Calculated properties

Within r2SCAN+rVV10, CuS$_3$Sb (space group R$\bar{3}$) is found to have a bulk modulus B of 45 GPa.
an Al$_2$S$_3$(0001) slab (space group R32) was studied in r2SCAN+rVV10, where its γ$_{surf}$ equals 0.10 J/m².
Al$_2$N$_4$SiZn (space group Pc) was studied in HSE06 hybrid DFT, where its V/N equals 10.3 Å3/atom.
BeCu$_2$SeSiTe$_3$ (space group P1) was studied in r2SCAN meta-GGA, where its shear modulus equals 34 GPa and its elastic modulus equals 86 GPa.
Ba2InPaO6 (space group R-3) was studied in r2SCAN meta-GGA, where its ρ equals 7.44 g/cc, its decomposition energy (negative if stable) equals -64 meV per atom and its cohesive energy (E$_{coh}$) equals 6.14 eV atom⁻¹.
Within r2SCAN meta-GGA, an AlCCuFe$_6$(211) slab (space group F$\bar{4}$3m) is found to have a γ$_{surf}$ of 2.21 J/m².
a CaCuLuS$_3$(101) slab (space group Pnma) was studied in r2SCAN meta-GGA, where its ionization energy equals 4.83 eV.
Ti24Ge5N21 (space group P3m1) was studied in r2SCAN meta-GGA, where its ΔE$_f$ equals -1.69 eV atom⁻¹.
Within r2SCAN meta-GGA, the (001) surface of LiMgScNb6O11 (space group P21/m) is found to have a γ$_{surf}$ of 1.63 J/m².
Within HSE06 with spin-orbit coupling where it matters, averaged at 300 K, over all directions, Be$_4$MgS$_3$Se$_2$ (space group C2) is found to have a HSE06 mean hole effective mass m$_h$* of 0.88 m_e.
Ti16Ge8O47Te (space group P1) was studied in HSE06 hybrid DFT, where its calculated band gap equals 3.76 eV.
CsCl-type LaCd (space group Pm-3m) was studied in r2SCAN meta-GGA, where its V/N equals 30.4 Å3/atom. Experiment gives it a volume of 29.66 Å³/atom (diffraction).